Calculated properties

Calculations on AgPF4 (P4/mmm) with GGA-PBEsol yield a lowest zone-center optical phonon frequency (negative if imaginary) of -419.8 1/cm, a direction-averaged optical dielectric constant of 4.303 and a n∞ (orientational average) of 2.074. Calculations on CsSiH2 (C2) with optB88-vdW yield a heat of formation of -0.20 eV/atom. Measurements on Ti2O3 (corundum, R-3c) find a band gap of 0.1 eV (approximate, low-temperature insulating phase). Calculations on dititanium trioxide (Immm) with HSE06 yield a calculated VBM–CBM gap of 0.00 eV. With GGA-PBEsol, we obtain for CdZn4O5 (I4/mmm) a lowest zone-center optical phonon frequency (negative if imaginary) of 70.94 1/cm. Calculations on InAl3As4 (P-43m) with PBEsol on HSE06 bands + spin-orbit coupling yield a spherically averaged electron mobility μn (300 K) of 347.5 cm²/Vs and a direction-averaged hole drift mobility at 300 K of 145.5 cm²/Vs. With r2SCAN+D3(BJ), we obtain for RbScO2 (P63/mmc) (at 3 GPa) (remark: without LO-TO splitting) a highest phonon wavenumber at q = 0 (without LO–TO splitting) of 621 1/cm. Calculations on Sn5Ge4Si3 (P3m1) with PET-MAD-S 1.6 (machine-learned potential) yield an average volume per atom of 27.1 Å³ per atom. Calculations on ruthenium monosilicide (Pnma) (lattice fixed to that of NiSi) with GGA-PBEsol (remark: without LO-TO splitting) yield a highest phonon wavenumber at q = 0 (without LO–TO splitting) of 476 1/cm. Calculations on SnGa (P-6m2) with PET-OMAD-S (machine-learned potential) yield an average volume per atom of 22.7 Å³ per atom. Calculations on MgCdSSe (P-4m2) with r²SCAN yield an a-axis length of 4.187 Å, a unit-cell edge length c of 11.72 Å, a D_calc of 4.004 g/cm³ and a mean nearest-neighbor separation of 2.525 Å. Calculations on CsBrF2 (Pnnm) (+1% isotropic strain within the (010) plane) with GGA-PBEsol (remark: without LO-TO splitting) yield a highest phonon wavenumber at q = 0 (without LO–TO splitting) of 450 1/cm. With r²SCAN, we obtain for SnCaLa2O6 (R-3) a calculated smallest valence-to-conduction band gap at the same k-point of 5.133 eV. Calculations on Hf2ZrB6 (P6/mmm) with r²SCAN yield an average volume per atom of 10.0 Å³ per atom. With r²SCAN, we obtain for ordered Sn0.125Ge0.75Si0.125 (I-4) a calculated smallest valence-to-conduction band gap at the same k-point of 0.397 eV. Calculations on Mg2AgInSe4 (I-42m) with GGA-PBEsol yield an average volume per atom of 26.7 Å³ per atom. Measurements on BaCO3 (witherite, Pnma) find a formation enthalpy of -1216.3 kJ/mol, or -2.5212 eV/atom (298 K). With r²SCAN, we obtain for barium carbonate (Imm2) a heat of formation of -2.42 eV/atom. Calculations on aluminum orthoniobate (Cmmm) with r2SCAN+rVV10 (remark: doubtful: it includes the strain energy of another functional's geometry) yield a heat of formation of -3.14 eV/atom. When AuKSe2 (P4/mbm) is measured, the highest zone-centre phonon is 231 cm⁻¹ (far-infrared absorption). Calculations on AuKSe2 (P4/mbm) with BEEF-vdW (remark: without LO-TO splitting) yield a highest phonon wavenumber at q = 0 (without LO–TO splitting) of 207 1/cm. Experiment gives Cd0.25Zn0.75Se (alloy, F-43m) a band gap of 2.46 eV (film, 15 K, photoluminescence). With r²SCAN, we obtain for ordered Cd0.25Zn0.75Se (P-43m) a calculated VBM–CBM gap of 1.57 eV. With vdW-DF3-opt2, we obtain for orthorhombic caesium lead bromide (+1.6% strain along [001], no Poisson relaxation) an E(ε) − E(0) of 0.765 meV per atom and a longitudinal stress in uniaxial tension (+) or compression (−) of 0.414 GPa. With r²SCAN, we obtain for ordered Mg0.75Zn0.25O (Pmmm) (ε_[010] = -3%, uniaxial) an a-axis length of 3.011 Å, a cell parameter along the b axis of 4.087 Å, a unit-cell edge length c of 6.017 Å, a D_calc of 4.537 g/cm³, a mean nearest-neighbor separation of 2.044 Å and a shortest bond length from Mg to its first coordination sphere of 2.044 Å. With HSE06, we obtain for Te3SeO8 (C2) (at 8 GPa) a calculated smallest valence-to-conduction band gap at the same k-point of 4.427 eV. With GGA-PBEsol, we obtain for ScTiMn4 (F-43m) (-1% biaxial strain in the (111) plane) a calculated VBM–CBM gap of 0.00 eV. With MACE-MPA-0 (machine-learned potential), we obtain for AlCuMn (P4/nmm) an average volume per atom of 12.1 Å³ per atom. With HSE06, we obtain for YCuSSe (Cmm2) an average volume per atom of 22.0 Å³ per atom. With GGA-PBEsol, we obtain for L12 Fe3Ga (Pm-3m) a heat of formation of -0.14 eV/atom. With GW (G0W0 from r2SCAN), we obtain for Ti2Si3C5 (P3m1) a calculated smallest valence-to-conduction band gap at the same k-point of 1.351 eV. With GGA-PBEsol, we obtain for AlGa6N7 (R3m) a heat of formation of -0.70 eV/atom. Calculations on Zn2Mg2SeTe3 (R3m) (+2% uniaxial strain along [11-20], other dimensions held) with GW (G0W0 from r2SCAN) yield a calculated VBM–CBM gap of 2.67 eV. When unstrained CrSiTe3 (layered rhombohedral, R-3) is measured, the ordered moment is 2.86 μB (single crystal, for Cr, 2 K, dc magnetization). Calculations on CrSiTe3 (R-3) (+2.4% uniaxial strain along [1-100]) with rVV10 yield a maximum atom-resolved spin moment of 3.131 μB, an E(ε) − E(0) of 3.926 meV per atom and a longitudinal stress in uniaxial tension (+) or compression (−) of 1.823 GPa. With GGA-PBEsol, we obtain for zinc-blende ZnO (ε_[001] = -2.4%, uniaxial) an E(ε) − E(0) of 1.155 meV per atom and a longitudinal stress in uniaxial tension (+) or compression (−) of -1.205 GPa. With GGA-PBEsol, we obtain for MoPAs (C2/m) a Debye temperature ΘD from the average sound velocity of 520.5 K.